Calculated properties

cubic Rb2OsBr6 (1 1 1) surface (Fm-3m), 17.9 Å thick layer; r2SCAN; calculated energy gap 0.00 eV
α-lithia (1 1 0) surface, 14.7 Å thick layer; HSE06@PBE; calculated energy gap 4.86 eV; vs observed: bulk Li2O (Fm-3m): band gap = 8.0 eV
NiAs-type magnesium telluride (10-10) surface (P6_3/mmc), 11.0 Å thick layer; HSEsol; calculated energy gap 2.06 eV; vs observed: bulk MgTe (phase not stated): band gap = 3.5 eV (approximate)
C49 titanium disilicide (0 0 1) surface (Cmcm), 8.9 Å thick layer; rSCAN; calculated energy gap 0.00 eV; vs observed: bulk TiSi2 (C49, Cmcm): band gap = 0 eV (metallic, no gap)
trigonal SnGeSi4 (P3m1); LDA (remark: doubtful: the gap is so narrow that the bands may be crossed or inverted); calculated energy gap 0.11 eV
alpha-cristobalite germania; HSE06@PBE; calculated energy gap 4.91 eV; vs observed: GeO2 (rutile, P42/mnm): optical gap = 5.35 eV (direct-allowed transition)
hexagonal indium monotelluride (InTe) (P6_3/mmc); PBE+D3; calculated energy gap 0.37 eV; vs observed: InTe (P63/mmc): band gap = 1.8 eV (film, 2 layers, scanning tunnelling spectroscopy)
sinoite (disilicon dinitride oxide), (0 1 0) face, 8.3 Å thick layer; PBEsol; calculated energy gap 3.02 eV
rhombohedral CdZnTe2 (R3m); PBEsol; calculated energy gap 0.56 eV
SnGeS2Se2 (P21/m); r2SCAN; calculated energy gap 0.62 eV
rhombohedral magnesium silicon nitride (MgSiN2) (R3m), (11-20) face, 6.2 Å thick layer; HSE06@PBE; calculated energy gap 2.98 eV; vs observed: bulk MgSiN2 (wurtzite-type superstructure, orthorhombic, Pna21): band gap = 5.6 eV (powder, X-ray absorption and emission spectroscopy)
monoclinic YSc3In2N6 (C2/m); LDA; calculated energy gap 0.60 eV